{"formula": "YScN2", "sg": "P4/mmm", "case": "(110) surface, 7.1 Å film", "xc": "PBE", "theoretical min. direct gap [eV]": 0.181}
{"formula": "ZrTiN", "sg": "#65", "xc": "PBEsol", "density of states within about 0.2 eV of the Fermi energy [states/eV per atom]": 0.539, "Voigt–Reuss–Hill shear modulus [GPa]": 115.2, "Hill-averaged Young's modulus [GPa]": 290.1}
{"formula": "Ba4Se3S5", "sg": "P1", "case": "As substituting for S (site 4 of 5), 1 in 15", "xc": "LDA", "energy of substitution [eV]": 1.7}
{"formula": "Be2Cd2HgTe5", "sg": "#8", "case": "antimony atom occupying a tellurium lattice site (next to 1 Cd and 3 Hg), 1 in 15", "xc": "vdW-DF2", "remark": "doubtful: the moment doesn't fit the electron count, so bands are partly filled on this k-mesh", "total spin magnetic moment of the cell [μB]": 0.554, "largest local magnetic moment (spin contribution) [μB]": 0.140}
{"formula": "W2MoSi6", "sg": "#12", "case": "arsenic atom occupying a silicon lattice site (next to 3 Mo, 5 Si and 2 W), 1 in 18", "xc": "LAK", "remark": "doubtful: it includes the strain energy of another functional's geometry", "energy of substitution [eV]": 1.3}
{"formula": "Sc2O3", "sg": "#167", "xc": "PBEsol", "single-crystal elastic constant C44 [GPa]": 88.29, "ν (Hill average)": 0.302, "polycrystalline longitudinal sound velocity [km s⁻¹]": 8.677, "transverse wave speed cT in a polycrystalline solid [km s⁻¹]": 4.617, "ΘD (elastic) [K]": 680.3, "measured": "Sc2O3 (Ia-3): Poisson's ratio = 0.288 (polycrystal, 99.8% dense, ultrasonic pulse-echo), longitudinal speed of sound = 8.803 km/s (polycrystal, 99.8% dense, ultrasonic pulse-echo), transverse speed of sound = 4.801 km/s (polycrystal, 99.8% dense, ultrasonic pulse-echo)"}
{"formula": "Ge3N4", "sg": "#220", "case": "neutral nitrogen vacancy, 28-atom cell", "xc": "PBEsol", "largest local magnetic moment (spin contribution) [μB]": 0.068}
{"formula": "MnRh", "case": "(110) film, about 8 Å thick, with Re for the outermost Mn", "xc": "PBE", "net magnetic moment μ [μB per atom]": 0.7}
{"formula": "YSc2InN4", "sg": "#119", "case": "(100) slab, 4.6 Å film", "xc": "PBEsol", "E_vac − E_CBM [eV]": 2.6}
{"formula": "TaNbAsP", "sg": "Cm", "xc": "LDA", "heat of formation [eV atom⁻¹]": -0.9}
{"formula": "Cd2STe", "sg": "#160", "case": "(11-20) slab, 8.9 Å film", "xc": "PBEsol", "ionization energy [eV]": 5.6}
{"formula": "Zn2SnSiN4", "sg": "#7", "xc": "PET-OMat-S (machine-learned potential)", "Voigt–Reuss–Hill shear modulus [GPa]": 84.74, "Hill-averaged Young's modulus [GPa]": 215.1, "highest Γ-point phonon frequency of the simulation cell [cm⁻¹]": 798.8}
{"formula": "LaCuO2", "case": "(11-20) film, about 8 Å thick", "xc": "HSEsol", "theoretical min. direct gap [eV]": 3.622}
{"formula": "In2AlP3", "sg": "#156", "case": "neutral phosphorus vacancy (next to 4 In), 24-atom cell, from the pure elements", "xc": "SevenNet-l3i5 (machine-learned potential)", "E_f [eV]": 2.0}
{"formula": "Li2LuCl5", "sg": "#87", "case": "(100) slab, 8.1 Å film", "xc": "RPBE", "ionization energy [eV]": 7.3}
{"formula": "WMoS4", "sg": "#187", "xc": "GFN1-xTB (tight binding)", "remark": "doubtful: it relaxed to a cell whose proportions differ from the given one's by over 8%", "Voigt–Reuss–Hill shear modulus [GPa]": 30.93, "Hill-averaged Young's modulus [GPa]": 79.07, "single-crystal elastic constant C11 [GPa]": 177.4, "single-crystal elastic constant C12 [GPa]": 40.63, "single-crystal elastic constant C13 [GPa]": 13.72, "single-crystal elastic constant C33 [GPa]": 85.79}